Calculated properties

rhombohedral AlInNAs (R3m, #160) was studied in MS2 (remark: doubtful), where its density of states within about 0.2 eV of the Fermi level equals 0.220 states/eV per atom and its mean Fermi velocity equals 8.399 10⁵ m/s.
A freestanding sheet of Pb2SSe was studied in PBEsol (remark: doubtful), where its ionization potential equals 4.40 eV.
tetragonal MoW3O12 (P4mm, #99) (-0.8% biaxial strain in the (001) plane) was studied in PBE, where its mean in-plane stress, positive in tension equals -3.180 GPa.
3R-MoS2 (R3m) (+0.75% biaxial strain in the (0001) plane) was studied in rev-vdW-DF2, where its energy relative to the unstrained cell equals 1.602 meV/atom and its mean in-plane stress, positive in tension equals 1.984 GPa.
tetragonal Co2FeMn (P4/mmm, #123) was studied in SCAN (remark: doubtful: it includes the strain energy of another functional's geometry), where its formation energy equals -0.22 eV/atom.
BaTe (Fm-3m) (on the lattice of EuTe) was studied in HSEsol, where its calculated smallest direct gap equals 1.911 eV.
rock-salt rubidium iodide (at 0.5 GPa) was studied in HSE06@PBE, where its calculated smallest direct gap equals 4.826 eV. In the lab, RbI (Fm-3m) at ambient pressure shows a band gap of 6.37 eV.
Within HSE06@PBE, tetragonal SiO2 (silica) (I4/mmm, #139) (at 12 GPa) is found to have a calculated smallest direct gap of 7.159 eV. In experiments on SiO2 (P42/mnm) at ambient pressure, the optical gap is 8.75 eV (single crystal, 290 K, optical absorption threshold).
tetragonal Nb2Hf3O10 (I4/mmm, #139) was studied in rSCAN, where its formation energy equals -3.30 eV/atom.
Within PBEsol, wurtzite gallium arsenide is found to have an elastic constant C33 of 155.1 GPa, an elastic constant C44 of 34.56 GPa, a Poisson's ratio (Hill average) of 0.245, a Vickers hardness (empirical estimate) of 6.459 GPa, a longitudinal speed of sound in a polycrystal of 4.891 km/s and a transverse speed of sound in a polycrystal of 2.841 km/s. When GaAs (F-43m) is measured, the Poisson's ratio is 0.24, the Knoop hardness is 731 kgf/mm² (298 K), the longitudinal speed of sound is 5150 m/s and the transverse speed of sound is 3.35 km/s (single crystal, 300 K, piezoelectrically active shear mode).
A sheet of ScGe2SbS5 (+1% biaxial strain in its plane) was studied in TPSS (remark: doubtful), where its electron affinity equals 5.67 eV.
tetragonal Nb2SnPb3O9 (P4/mmm, #123) was studied in PBEsol, where its density equals 8.893 g/cm³, its mean distance to the nearest neighbour equals 2.185 Å, its lattice constant a equals 4.048 Å, its lattice constant c equals 12.19 Å and its mean distance from the Nb site to its 6 nearest neighbours equals 2.023 Å.
Within PBEsol, V2B3 (Cmcm) (+4.5% shear strain between [001] and [010]) is found to have a density of states within about 0.2 eV of the Fermi level of 0.404 states/eV per atom.
trigonal ScInN2 (P3m1, #156) was studied in PET-OMat-S (machine-learned potential), where its volume equals 15.3 Å³/atom.
trigonal SnSi5C6 (P3m1, #156) was studied in PBE, where its lattice constant a equals 3.176 Å, its lattice constant c equals 15.68 Å, its density equals 4.015 g/cm³, its mean distance to the nearest neighbour equals 1.907 Å, its shortest distance from Si to its first shell of neighbours equals 1.856 Å and its longest distance from Si to its first shell of neighbours equals 1.938 Å.
Within r2SCAN+rVV10, tetragonal AuI (gold(I) iodide) (P4_2/ncm, #138) (remark: without LO-TO splitting) is found to have a highest zone-center phonon of 200 cm-1.
Within PBE, Al3PAs2 (P3m1) (+1.5% shear strain between [11-20] and [0001]) is found to have a mean distance to the nearest neighbour of 2.428 Å, a shortest distance from Al to its first shell of neighbours of 2.387 Å and a longest distance from Al to its first shell of neighbours of 2.480 Å.
Within LDA, monoclinic W3Ge2Si4 (Cm, #8) (+2.25% biaxial strain in the (100) plane) (remark: doubtful) is found to have a density of states within about 0.2 eV of the Fermi level of 0.147 states/eV per atom.
Within PBE, wurtzite mercury sulfide (-1.2% uniaxial strain along [11-20]) (remark: without LO-TO splitting) is found to have a highest zone-center phonon of 266 cm-1. In experiments on unstrained HgS (P3121), the highest zone-centre phonon is 342 cm⁻¹ (Raman and infrared spectroscopy).
Within PBEsol, triclinic TiZnLi2H8 (P-1, #2) (-3% uniaxial strain along [001]) is found to have a volume of 8.0 Å³/atom.
orthorhombic NbHf2TiSi4 (Pmmm, #47) was studied in MACE-MPA-0 (machine-learned potential), where its volume equals 16.5 Å³/atom.
PbSe2O5 (P21/c) (-0.5% uniaxial strain along [010]) was studied in HSE06@PBE, where its calculated band gap equals 4.48 eV.
monoclinic CdSnO3 (cadmium metastannate) (C2/m, #12) (-2.4% biaxial strain in the (001) plane) was studied in PBEsol, where its electron effective mass equals 0.13 m_e.
Within PBE, rhombohedral AlIn3N4 (R3m, #160) (-0.8% biaxial strain in the (0001) plane) is found to have a lattice constant a of 3.425 Å, a lattice constant c of 34.28 Å, a density of 6.114 g/cm³, a mean distance to the nearest neighbour of 2.064 Å, a shortest distance from Al to its first shell of neighbours of 1.874 Å and a longest distance from Al to its first shell of neighbours of 2.048 Å.